optB88-vdW+U run on 1T-HfS2 in P-3m1, Gd substituting for Hf, 1 in 9 (remark: doubtful) finished: total spin magnetic moment of the cell = 6.954 Bohr magnetons, largest single-site spin moment (m_max) = 6.854 Bohr magnetons
r²SCAN+D3(BJ)+SOC run on orthorhombic GeMgN2 in Pna21 finished: calculated maximum bandgap in the neighbourhood of the Fermi energy = 3.381 eV, calculated occupied-unoccupied gap = 3.381 eV [experiment: GeMgN2 (Pna21): band gap = 4.28 eV (film, optical transmittance)]
DFT-LDA run on Mo5Ge3C in P63/mcm, Pb substituting for Mo (8-fold site), 1 in 20 (remark: doubtful: it includes the strain energy of another functional's geometry) finished: substitution energy E_sub = 3.6 eV
HSE run on tetragonal AgAuPdY in I-4m2 finished: DOS near EF (about ±0.4 eV) = 0.368 states/eV per atom
r²SCAN+rVV10 run on monoclinic Ni5Ta in C2/m finished: formation energy = -0.2 eV/atom
rMS-RPBEl run on SrCaIrGaO6 in Cm finished: calculated VBM–CBM gap = 0.0 eV
GGA-PBEsol run on Co2Ni8Zn in C2/m, (100) surface, 12.2 Å film finished: WF = 4.5 eV
rVV10 run on trigonal F2MnO6S2 in P-3, neutral v_{F} center, 33-site supercell finished: total spin magnetic moment of the cell = 14 Bohr magnetons
GGA-PBEsol run on orthorhombic Cu2GeSe3 in Imm2, N_{Se} center (next to 2 Cu and 2 Ge), substitution level 1/15 (remark: doubtful: it relaxed to a cell whose proportions differ from the given one's by over 8%) finished: substitution energy E_sub = 1.2 eV
r²SCAN run on L12 NbRu3 in Pm-3m, W substituting for Nb, 1 in 8 finished: DOS near EF (about ±0.4 eV) = 1.018 states/eV per atom
r²SCAN run on tetragonal BiCa in P4/mmm, (110)-oriented surface, 10.5 Å thick film finished: average nearest-neighbor distance = 3.364 angstrom, geometric slab thickness excluding atomic radii = 8.017 angstrom, minimum nearest-neighbour distance = 3.319 angstrom
r²SCAN run on HfN in P63/mmc finished: calculated VBM–CBM gap = 0.0 eV [experiment: HfN (Fm-3m): band gap = 0 eV (a metal, no gap)]
r²SCAN run on MgCd3HgTe5 in Cm, (010) surface, 6.9 Å film finished: electron affinity = 3.6 eV
SOGGA11 run on triclinic GaInZn in P-1 finished: cell volume per atom = 21 A^3/atom
HSE run on monoclinic Ga2SSeTe in Cc finished: energy relative to the composition-weighted average of Ga2Se2Te and Ga2S2Te in their I41md forms = 0.501 meV/atom
BLYP run on orthorhombic HN2P in P212121, neutral v_{N} center (3-fold site), 32-site supercell finished: calculated maximum bandgap in the neighbourhood of the Fermi energy = 2.396 eV, calculated occupied-unoccupied gap = 0.789 eV
HSE run on Sr6ZrO8 in Fm-3m finished: formation energy = -3.0 eV/atom
GGA-PBEsol run on cubic CGa2Ti6 in Fm-3m, Si_{Ga} center, substitution level 1/8 (remark: doubtful) finished: total spin magnetic moment of the cell = 4.716 Bohr magnetons
TASK run on kesterite Cu2GeS4Zn in I-4, Pt_{Zn} center, substitution level 1/5 finished: total spin magnetic moment of the cell = 2 Bohr magnetons, largest single-site spin moment (m_max) = 0.682 Bohr magnetons
GGA-PBEsol run on RhPtGe2 in Pmn21, (100) surface, 9.1 Å film finished: surface energy σ = 1.8 J m⁻²
rVV10 run on rhombohedral In3Te4 in R-3m, Sr_{In} center (site 1 of 2), substitution level 1/12 finished: DOS near EF (about ±0.4 eV) = 0.319 states/eV per atom
DFT-LDA run on BiLa2N, thin film exposing the (100) face, roughly 7 angstroms thick finished: WF = 3.2 eV
HSE run on tetragonal RuV4W in P4/mmm finished: DOS near EF (about ±0.2 eV) = 0.504 states/eV per atom
DFT-LDA run on tetragonal Mg2ScZn in P4mm, neutral Mg_{Zn} center, 32-site supercell finished: DOS near EF (about ±0.4 eV) = 0.711 states/eV per atom
DFT-LDA run on Mg2Cd2HgSeTe4 in Cm (remark: doubtful: it includes the strain energy of another functional's geometry) finished: energy relative to the composition-weighted average of Cd4HgSeTe4 and Mg4HgSeTe4 in their Imm2 forms = 1.949 meV/atom
r²SCAN+SOC run on orthorhombic Cl5IRu2 in Amm2, neutral v_{Cl} center (site 1 of 3), 32-site supercell, all Δμ = 0 relative to the elemental phases (remark: doubtful: it includes the strain energy of another functional's geometry) finished: E_form = 2.4 eV
r²SCAN+D3(BJ)-ATM run on triclinic Cl7K4Rb2SeTl2 in P1, long dopant–dopant distance (remark: doubtful: it includes the strain energy of another functional's geometry) finished: pair interaction energy (negative = attractive) = -1.665 eV
HSE run on AgCd2GaO4 in I-42m, (100) surface, 10.2 Å film finished: electron affinity = 5.9 eV
PET-OMat-S (machine-learned potential) run on trigonal C4Mo2SiZr in P3m1 (remark: without LO-TO splitting) finished: highest-frequency Γ mode without LO–TO splitting = 735 cm⁻¹
r²SCAN run on tetragonal Pd4RhZn5 in P4/mmm, (101)-oriented surface, 11.9 Å thick film finished: average nearest-neighbor distance = 2.557 angstrom, geometric slab thickness excluding atomic radii = 11.16 angstrom, minimum nearest-neighbour distance = 2.472 angstrom
DD-RSH-CAM run on tetragonal F5KORb2V in I4mm, Na_{Rb} center, substitution level 1/6 (remark: doubtful) finished: calculated maximum bandgap in the neighbourhood of the Fermi energy = 9.026 eV
r²SCAN+SOC run on tetragonal PPdSr in I41md, (100)-oriented surface, 6.3 Å thick film finished: DOS near EF (about ±0.2 eV) = 0.685 states/eV per atom